First-principles data

* As2FeAlO6 (Pmm2): rev-vdW-DF2 highest spin moment of any atom 3.828 μB
* BaMn4O8 (I4/m, tetragonal): DFT-r2SCAN highest spin moment of any atom 3.460 μB
* spinel CdCr2S4 (Fd-3m, cubic), opposite spins on successive (001) layers: vdW-DF-cx highest spin moment of any atom 2.740 μB, ΔE vs. ferromagnetic start 48.92 meV per Cr atom; vs experiment: CdCr2S4 (normal cubic spinel, Fd-3m): ordered moment 3 μB (single crystal, for Cr, 2 K, SQUID magnetometry)
* CuMnO4P (Cmcm, orthorhombic): PBE+U highest spin moment of any atom 4.650 μB
* CeGa3Pt (I-4m2, tetragonal): WC highest spin moment of any atom 0.427 μB
* CrNaO2 (C2/m, monoclinic): RPBE highest spin moment of any atom 2.768 μB
* Cr4S3OBr4, sheet, +1% biaxial strain in its plane: DFT (LDA) highest spin moment of any atom 3.209 μB, strain energy Es 2.025 meV per atom, average in-plane stress (tensile positive) 1.269 N/m
* CuF2, 2D sheet: DFT-PBEsol highest spin moment of any atom 0.704 μB
* O5VW (I4mm, tetragonal), external pressure of 3 GPa: DFT-PBE (remark: doubtful) highest spin moment of any atom 0.146 μB
* AuFeGe2Pd2 (Pnma, orthorhombic): DFT-PBE highest spin moment of any atom 2.430 μB
* NiC2N2S2, sheet: r²SCAN+rVV10 highest spin moment of any atom 1.383 μB
* HfMnO6Sr2 (P4/mmm, tetragonal), (001) in-plane biaxial strain of +2.4%, no out-of-plane cell relaxation: DFT-PBEsol (remark: not the ground state) highest spin moment of any atom 2.767 μB, strain energy Es 17.02 meV per atom, direction-averaged in-plane stress σip (positive for tension) 8.774 GPa
* CrSi2Zr (Immm, orthorhombic): DFT-PBE highest spin moment of any atom 0.000 μB
* Eu2Sr3Sn2As6 (Pbam): PBE+U highest spin moment of any atom 6.730 μB
* C4Li5Ni2Rh6 (Cmmm, orthorhombic): DFT-PBE highest spin moment of any atom 0.000 μB
* β-As2Cu2O7: PBE+D3 (remark: not the ground state) highest spin moment of any atom 0.729 μB
* CoSbZr (F-43m, cubic), keeping the ZrCoBi lattice: TASK highest spin moment of any atom 0.000 μB
* Ni2SiO4 (Fd-3m), spins alternating (001) planes: DFT-PBE highest spin moment of any atom 1.584 μB, E − E(FM start) 16.53 meV per Ni atom; vs experiment: Ni2SiO4 (Pnma): ordered moment 2.03 μB (for Ni, 2 K, neutron powder diffraction)
* MgVPCl (P4/mmm), -2.25% biaxial strain in the (001) plane: r²SCAN+rVV10 highest spin moment of any atom 2.557 μB
* TmAu (Pm-3m): PBE+D3+U highest spin moment of any atom 1.447 μB
* AgCrSSe (R3m, rhombohedral), external pressure of 1.5 GPa: PBEsol+U highest spin moment of any atom 3.152 μB
* CsF6MnRb (F-43m, cubic): DFT-r2SCAN highest spin moment of any atom 2.777 μB
* Co3LaO7Sr2 (P2, monoclinic): DFT-r2SCAN highest spin moment of any atom 2.470 μB
* Mn3Na2O16Te3 (C2, monoclinic): DFT-r2SCAN highest spin moment of any atom 3.640 μB
* Ca5Ge8Ni17 (Amm2, orthorhombic): DFT-PBE highest spin moment of any atom 0.000 μB
* CuO6V2 (P-1, triclinic): PBE+rVV10L highest spin moment of any atom 0.556 μB; vs experiment: ordered moment 0.72 μB (for Cu, assuming one of two possible magnetic structures, extrapolated to 0 K, by neutron diffraction, on a powder)
* Pb3V2Ge4O14 (P321): DFT-r2SCAN highest spin moment of any atom 1.790 μB
* Mn2Te3Zn (P-3m1, trigonal), -1.5% uniaxial strain parallel to [0001]: HSEsol highest spin moment of any atom 4.375 μB
* Co2Ga2O8Si (C2/m, monoclinic): DFT-r2SCAN highest spin moment of any atom 0.000 μB
* CsMn2O3 (R-3m, rhombohedral): DFT-r2SCAN highest spin moment of any atom 4.460 μB
* MnS2 (Pnnm, orthorhombic), +1.5% uniaxial strain parallel to [100]: DFT-HSE06 highest spin moment of any atom 1.331 μB; vs experiment: unstrained MnS2 (Pa-3): ordered moment 5 μB (for Mn, 4.2 K)
* GeMnO4 (Cmmm, orthorhombic), (001) in-plane biaxial strain of +2%, no out-of-plane cell relaxation: PBEsol+U highest spin moment of any atom 2.966 μB